Computed values

CdPSe3 (space group No. 148) was studied in TPSS, where its theoretical maximum gap around the Fermi energy equals 1.374 eV and its theoretical energy separation between the highest filled and lowest empty states equals 1.374 eV. Experimentally, CdPSe3 (R-3) has a band gap of 2.29 eV.
InAl3N4 (space group No. 156) was studied in PBE0, where its theoretical maximum gap around the Fermi energy equals 3.186 eV and its theoretical energy separation between the highest filled and lowest empty states equals 3.186 eV.
Within DFT (PBEsol), BaSeTe (space group Cc) is found to have a theoretical maximum gap around the Fermi energy of 0.375 eV and a theoretical energy separation between the highest filled and lowest empty states of 0.375 eV.
Within PBE+D3(BJ), SbSBr (space group No. 62) is found to have a theoretical maximum gap around the Fermi energy of 1.687 eV and a theoretical energy separation between the highest filled and lowest empty states of 1.687 eV. Experimentally, it has a band gap of 2.2 eV.
Within r2SCAN0, a neutral Sn vacancy in SnGeS2Se2 (space group C2/m) (36-atom cell) (remark: doubtful: the cell, or its vacuum, may be too small for this result) is found to have a theoretical maximum gap around the Fermi energy of 1.610 eV and a theoretical energy separation between the highest filled and lowest empty states of 1.610 eV.
A niobium atom occupying a hafnium lattice site (site 2 of 3) in Hf3ZrS7Se (space group No. 1) (substitution level 1/6) was studied in hybrid DFT (HSE06), where its theoretical maximum gap around the Fermi energy equals 0.312 eV and its theoretical energy separation between the highest filled and lowest empty states equals 0.000 eV.
Within DFT (PBE), a neutral Ga-on-In antisite (site 2 of 3) in In3GaO6 (space group R3) (40-atom cell) is found to have a theoretical maximum gap around the Fermi energy of 1.075 eV and a theoretical energy separation between the highest filled and lowest empty states of 1.075 eV.
Mg5CdO6 (space group C2/m) was studied in PBE0, where its theoretical maximum gap around the Fermi energy equals 5.324 eV and its theoretical energy separation between the highest filled and lowest empty states equals 5.324 eV.
Within DFT (PBE), S substituting for N (site 1 of 2) in orthorhombic MgGeN2 (space group Pna21) (1 in 16) is found to have a theoretical maximum gap around the Fermi energy of 2.533 eV and a theoretical energy separation between the highest filled and lowest empty states of 0.000 eV. In experiments on MgGeN2 (Pna21), the band gap is 4.28 eV (film, optical transmittance).
Within PBE0, Na4HgP2 (space group No. 166) is found to have a theoretical maximum gap around the Fermi energy of 2.261 eV and a theoretical energy separation between the highest filled and lowest empty states of 2.261 eV.
Within HSEsol, SnSi4C5 (space group No. 156) is found to have a theoretical maximum gap around the Fermi energy of 1.654 eV and a theoretical energy separation between the highest filled and lowest empty states of 1.654 eV.
Within HSE06@PBE, Ga3AlP4 (space group Pmm2) is found to have a theoretical maximum gap around the Fermi energy of 2.333 eV and a theoretical energy separation between the highest filled and lowest empty states of 2.333 eV.